First-principles data

PBEsol predicts that ZrTaFeAl$_{3}$ (R3m, No. 160) has a transverse speed of sound in a polycrystal of 3.656 km/s and an elastic Debye temperature of 483.7 K.

PBEsol predicts that Os2B3 (P63/mmc) has a bulk modulus of 364 GPa. Experimentally, it has a bulk modulus of 402 GPa (295 K, energy-dispersive XRD in a Paris-Edinburgh cell to 5.4 GPa).

LDA gives Al2CO (P-4m2) (-1% biaxial strain in the (001) plane) a volume of 11 Å³ per atom.

r²SCAN gives CaLaAgCu (F-43m) a phonon-limited resistivity at 300 K of 30 μΩ cm.